Simulation summary

WC gives B2 TiRu [Pm-3m] a density of states within about 0.2 eV of the Fermi energy of 0.255 states/eV per atom, a mean carrier speed at the Fermi energy of 7.346 10⁵ m/s, an orientationally averaged unscreened plasma frequency of 4.986 eV and an orientation-averaged ρλ product of 14.42 10⁻¹⁶ Ω m². WC predicts that A15 SnTa3 has a density of states within about 0.2 eV of the Fermi energy of 1.130 states/eV per atom. LDA (VWN) gives TaWSi4 [Cmmm] a density of states within about 0.2 eV of the Fermi energy of 0.237 states/eV per atom. LDA predicts that Cu2PtRh [I-4m2] has a density of states within about 0.2 eV of the Fermi energy of 1.320 states/eV per atom, a mean carrier speed at the Fermi energy of 1.909 10⁵ m/s and a maximum site-projected spin moment of 0.000 Bohr magnetons. GGA-PBEsol predicts that BiLiMg [F-43m] has a density of states within about 0.2 eV of the Fermi energy of 0.250 states/eV per atom, a mean carrier speed at the Fermi energy of 6.565 10⁵ m/s, a Voigt–Reuss–Hill shear modulus of 16.57 GPa, a Hill-averaged Young's modulus of 43.24 GPa, a c11 of 49.77 GPa and a c12 of 30.45 GPa. Experimentally, NZr (Fm-3m) has a plasma energy of 7.66 eV (film, 295 K, Drude-Lorentz fit to published optical spectra). optB88-vdW gives rock-salt NZr (4 GPa) a density of states within about 0.2 eV of the Fermi energy of 0.336 states/eV per atom, a mean carrier speed at the Fermi energy of 10.12 10⁵ m/s, an orientationally averaged unscreened plasma frequency of 8.761 eV and an orientation-averaged ρλ product of 6.650 10⁻¹⁶ Ω m². RPBE predicts that CdI2-type PdTe2 has a density of states within about 0.2 eV of the Fermi energy of 0.492 states/eV per atom and a mean carrier speed at the Fermi energy of 6.126 10⁵ m/s. vdW-DF-cx gives B2 AuMg [Pm-3m] (-0.8% uniaxial strain parallel to [001]) a density of states within about 0.2 eV of the Fermi energy of 0.273 states/eV per atom, a mean carrier speed at the Fermi energy of 13.06 10⁵ m/s, an orientationally averaged unscreened plasma frequency of 8.806 eV, an unscreened plasma energy in the basal plane of 8.810 eV, an unscreened plasma frequency along c of 8.800 eV and an orientation-averaged ρλ product of 8.781 10⁻¹⁶ Ω m². LDA gives B2 ReTi a density of states within about 0.2 eV of the Fermi energy of 0.689 states/eV per atom, a mean carrier speed at the Fermi energy of 6.766 10⁵ m/s, a Voigt–Reuss–Hill shear modulus of 92.31 GPa, a Hill-averaged Young's modulus of 247.7 GPa, a c11 of 411.4 GPa and a c12 of 186.2 GPa. GGA-PBEsol gives CsCl-type GaRu (4.5 GPa) a density of states within about 0.2 eV of the Fermi energy of 0.862 states/eV per atom, a mean carrier speed at the Fermi energy of 4.926 10⁵ m/s, an orientationally averaged unscreened plasma frequency of 7.643 eV and an orientation-averaged ρλ product of 5.646 10⁻¹⁶ Ω m². r²SCAN+SOC predicts that C2MoSi [R3m] has a density of states within about 0.2 eV of the Fermi energy of 0.352 states/eV per atom and a mean carrier speed at the Fermi energy of 3.139 10⁵ m/s. rSCAN gives alpha-Sn [Fd-3m] (+4.5% biaxial strain in the (001) plane) a density of states within about 0.2 eV of the Fermi energy of 0.068 states/eV per atom. GGA-PBEsol predicts that RuNi [R-3m] has a density of states within about 0.2 eV of the Fermi energy of 1.309 states/eV per atom, a mean carrier speed at the Fermi energy of 3.715 10⁵ m/s, an orientationally averaged unscreened plasma frequency of 7.449 eV, an unscreened plasma energy in the basal plane of 7.782 eV, an unscreened plasma frequency along c of 6.733 eV and an orientation-averaged ρλ product of 4.711 10⁻¹⁶ Ω m². GGA-PBEsol predicts that AlB2-type B2Lu has a density of states within about 0.2 eV of the Fermi energy of 0.289 states/eV per atom, a mean carrier speed at the Fermi energy of 6.908 10⁵ m/s, an orientationally averaged unscreened plasma frequency of 5.900 eV, an unscreened plasma energy in the basal plane of 6.021 eV, an unscreened plasma frequency along c of 5.652 eV and an orientation-averaged ρλ product of 10.04 10⁻¹⁶ Ω m². GGA-PBE gives Hf2Si [I4/mcm] a density of states within about 0.2 eV of the Fermi energy of 0.414 states/eV per atom. PBE+SOC predicts that body-centered cubic Rb has a density of states within about 0.2 eV of the Fermi energy of 0.887 states/eV per atom and a mean carrier speed at the Fermi energy of 7.336 10⁵ m/s.